Calculated properties

| crystal | space group | system | method | computed bandgap [eV] | experimental value |
|---|---|---|---|---|---|
| WRu<sub>3</sub>FeSi<sub>5</sub> | P4mm, no. 99 | - | OFR2 | 0.00 | - |
| VTiNbS<sub>6</sub> | Cm, no. 8 | -2.25% [010] uniaxial strain | rev-vdW-DF2 | 0.00 | - |
| Hf<sub>4</sub>NbS<sub>8</sub>Te<sub>2</sub> | P3m1, no. 156 | - | MVS | 0.00 | - |
| Ag7Cu | Pmmm | - | vdW-DF-cx | 0.00 | - |
| Nb<sub>4</sub>MoGa | P4/mcc, no. 124 | same cell size and shape as Hf<sub>4</sub>MoGa | vdW-DF-cx | 0.00 | - |
| MgHg<sub>2</sub>ZnSe<sub>4</sub> | R3m, no. 160 | - | DFT (PBEsol) | 0.00 | - |
| TiSHI | R3m, no. 160 | - | DSH | 1.68 | - |
| β-antimony tetroxide | C2/c, no. 15 | - | DFT (PBEsol) | 2.20 | SbO2 (Pna21): band gap 3.26 eV (powder, UV-vis absorption at room temperature) |
| Mn2Ir2Co2GaSi | P-4m2 | -0.75% biaxial strain in the (001) plane | HSE06 hybrid DFT | 0.00 | - |
| Cd<sub>3</sub>Hg<sub>2</sub>ZnTe<sub>6</sub> | Cm, no. 8 | +1.5% isotropic strain within the (001) plane | r2SCAN meta-GGA | 0.46 | - |
| ordered In<sub>0.625</sub>Ga<sub>0.375</sub>Bi | C2/m, no. 12 | - | HSE06 hybrid DFT | 0.00 | - |
| NiRe<sub>2</sub>O<sub>8</sub> (nickel perrhenate) | P-3, no. 147 | spin spiral with a rotation angle of 120° | HSE06 hybrid DFT | 4.68 | - |
| SeO<sub>2</sub>Br<sub>2</sub> | P4/mmm, no. 123 | - | DFT (PBEsol) | 0.00 | - |
| Ta<sub>3</sub>Mn<sub>2</sub>Ag | P4/mmm, no. 123 | - | PBEsol+DMFT | 0.00 | - |
| C<sub>10</sub>H<sub>10</sub>Cl<sub>2</sub>HgN<sub>6</sub>O<sub>2</sub> | P-1, no. 2 | - | optPBE-vdW | 2.43 | - |
| chrysene (C<sub>18</sub>H<sub>12</sub>) | - | - | SOGGA11-X | 4.63 | optical gap 3.3 eV (20 K, transmission EELS) |